Computed values

In experiments on IrTe2 (P-3m1), the work function is 5.3 eV (single crystal, (001) face, 298 K, photoemission secondary-electron edge). Within PBE, an isolated sheet of CdI2-type IrTe2 (2L) is found to have a work function of 4.70 eV.
The (010) surface of Pd2SiGe (Pmc21) (12.3 Å film) was studied in PBEsol, where its work function equals 4.39 eV.
Within LDA, a (001) thin film of RuTiGe (film thickness ~12 Å, plane indexed on the ordered lattice, Si replacing the outermost Ti atoms) is found to have a work function of 5.15 eV.
the cubic Rh2LiAs (1 1 0) surface (No. 225) (10.3 Å thin film) was studied in r2SCAN, where its work function equals 4.04 eV.
the orthorhombic Fe2MoB4 (0 0 1) surface (No. 71) (6.3 Å thin film) was studied in PBEsol, where its work function equals 4.65 eV.
the hexagonal Al7Ni (11-20) surface (No. 187) (5.7 Å thin film) was studied in PBE, where its work function equals 3.97 eV.
the tetragonal Ir2LaAs2 (1 0 0) surface (No. 129) (6.5 Å thin film) was studied in PW91, where its work function equals 3.95 eV.
Within PBE, an isolated sheet of TaSe2 is found to have a work function of 5.40 eV.